DFT results

compound, symmetry, case, method, remark, result, measured
ScMoO2, R-3m, "(10-10) surface, 3.5 Å film", CHGNet 0.3.0 (machine-learned potential), -, surface energy per unit area 0.98 J/m^2, -
K2CuVS4, Fddd, "As substituting for S, 1 in 16", DFT (LDA), -, net spin magnetisation per cell 0.997 μ_B; largest on-site spin moment 0.194 μ_B, -
Sc4Ga3Si, Pmm2, -, DFT-r2SCAN, -, DOS within ~0.4 eV of E_F 0.668 states/eV per atom, -
Ga3ZnY4, Imm2, "(0 1 0) surface plane, 4.3 Å thick film", DFT-PBEsol, -, calculated bandgap 0.00 eV, -
FeCuO3, R-3, "neutral Fe interstitial, 40-atom cell", r2SCAN-L, not the ground state, net spin magnetisation per cell 22 μ_B; largest on-site spin moment 1.630 μ_B, -
Rb2ZrCl4Br2, I4/m, -, DFT-r2SCAN, -, calculated bandgap 3.63 eV, "Rb2ZrCl4Br2 (alloy, Fm-3m): optical gap = 3.78 eV (optical band gap)"
BaNi2Sn2O7, I4/mmm, "neutral Sn vacancy, 24-atom cell", PBEsol+DMFT, not the ground state, largest long-lived d-shell local moment in the paramagnetic state 0.840 μ_B; maximum short-time (τ = 0) d-shell moment 1.398 μ_B, -
Pt7Sc, Fm-3m, "Ni replacing Pt (next to 10 Pt and 2 Sc), substituted fraction x = 1/28", DFT-PBEsol, -, DOS within ~0.4 eV of E_F 0.963 states/eV per atom, -